We ran HSE on VPdNi in P-6m2 and found that its minimum optical phonon frequency ω_min at the Γ point (imaginary modes negative) is -41.51 cm^-1. When In4Co4BiSb3 in P-43m is calculated with MACE-MPA-0 (machine-learned potential) (remark: without LO-TO splitting), the ω_max(Γ) is 175 cm^-1. We ran GGA-PBEsol on CaZn2Al2 in P4/nmm and found that its ΔE_f is -0.26 eV atom⁻¹. We ran r²SCAN on chalcopyrite MgGeSb₂ (remark: without LO-TO splitting) and found that its ω_max(Γ) is 258 cm^-1. Experimentally, CuC4N2H4Cl2 (C2/m) has a volume of 11.66 Å³/atom (293 K, diffraction). We ran HSE06+D3(BJ) on CuC4N2H4Cl2 in C2/m and found that its volume is 11.4 Å³/atom. We ran HSE on TaNbGe in Fmmm (+2% uniaxial strain along [001]) and found that its D(E) averaged from about 0.2 eV below to about 0.2 eV above E_F is 0.493 states/eV per atom, its elastic strain energy is 5.501 meV/atom and its axial stress under uniaxial loading (tensile positive) is 5.427 GPa. We ran GGA-PBEsol on tetragonal LaNi₄Zn₂ in I4/mmm, tetragonal and found that its D(E) averaged from about 0.2 eV below to about 0.2 eV above E_F is 0.711 states/eV per atom, its shear modulus (VRH average) is 45.19 GPa, its VRH-averaged elastic modulus E is 121.6 GPa, its elastic tensor component C11 is 193.8 GPa, its elastic tensor component C12 is 115.1 GPa and its elastic tensor component C13 is 91.96 GPa. We ran r2SCAN+D3(BJ) on tetragonal AgCuGa₄ in P4/mmm, tetragonal and found that its volume is 17.1 Å³/atom. When cubic PtPd₆Au in Fm3̄m, cubic is calculated with GGA-PBEsol, the D(E) averaged from about 0.2 eV below to about 0.2 eV above E_F is 1.639 states/eV per atom. We ran HSE on tetragonal Li₅Cu in P4/mmm, tetragonal and found that its volume is 17.7 Å³/atom. When CsNa2As in Fm-3m is calculated with GGA-PBEsol, the minimum optical phonon frequency ω_min at the Γ point (imaginary modes negative) is 61.51 cm^-1 and the extraordinary minus ordinary refractive index is 0.000. We ran GGA-PBEsol on Sc2TiGaO in P4/mmm and found that its calculated band gap is 0.00 eV. When rhombohedral Sr₂CuZn in R3m, rhombohedral is calculated with HSE, the volume is 33.9 Å³/atom. We ran PET-OMat-S (machine-learned potential) on HfPtPdZn in I-4m2 and found that its ΔE_f is -0.82 eV atom⁻¹. When Li2InAlSe2S2 in C2 is calculated with HSE (remark: doubtful: it includes the strain energy of another functional's geometry), the mixing enthalpy with respect to I4̄ Li₂InAlSe₄ and I4̄ Li₂InAlS₄ is 4.843 meV/atom. When monoclinic LuYO₃ in P2₁/m, monoclinic is calculated with r²SCAN (remark: without LO-TO splitting), the ω_max(Γ) is 640 cm^-1.